Computed values

HSE06+D3 gives Cr2O4Zn (Fd-3m) (remark: in its own antiferromagnetic order) a net magnetization of 0.0 μ_B/atom.
PBE+D3 gives bcc Fe (Im-3m) a net magnetization of 2.1 μ_B/atom. Measurements on it find a saturation moment per atom of 2.22 μB (from saturation magnetisation).
LDA gives K6P5S20Yb3 (C2/c) a net magnetization of 0.1 μ_B/atom.
vdW-DF2 predicts that ferberite (FeO4W) (P2/c) (remark: in its own antiferromagnetic order) has a net magnetization of 0.0 μ_B/atom.
HSE06 predicts that D022 Al3V has a net magnetization of 0.0 μ_B/atom.
rev-vdW-DF2 gives C2SiTi3 MAX phase a net magnetization of 0.0 μ_B/atom.
optB88-vdW gives Ni2Mo3O8 (P63mc) a net magnetization of 0.3 μ_B/atom.
vdW-DF3-opt2 predicts that spinel CoCr2O4 (Fd-3m) has a net magnetization of 0.0 μ_B/atom. In the lab, CoCr2O4 (Fd-3m) shows a saturation moment per atom of 0.01143 μB (normal cubic spinel, single crystal, magnetometry).
r2SCAN0 gives CoSc2 (I4/mcm) a net magnetization of 0.0 μ_B/atom.
AM05 gives KS4SiYb (P21) a net magnetization of 0.1 μ_B/atom.
r2SCAN gives C14 ScFe2 (P63/mmc) a net magnetization of 1.1 μ_B/atom. Experiment gives it a net moment of 0.967 μB/atom (at 4.2 K, by magnetometry).
HSE06 predicts that wolframite NiO4W (remark: in its own antiferromagnetic order) has a net magnetization of 0.0 μ_B/atom.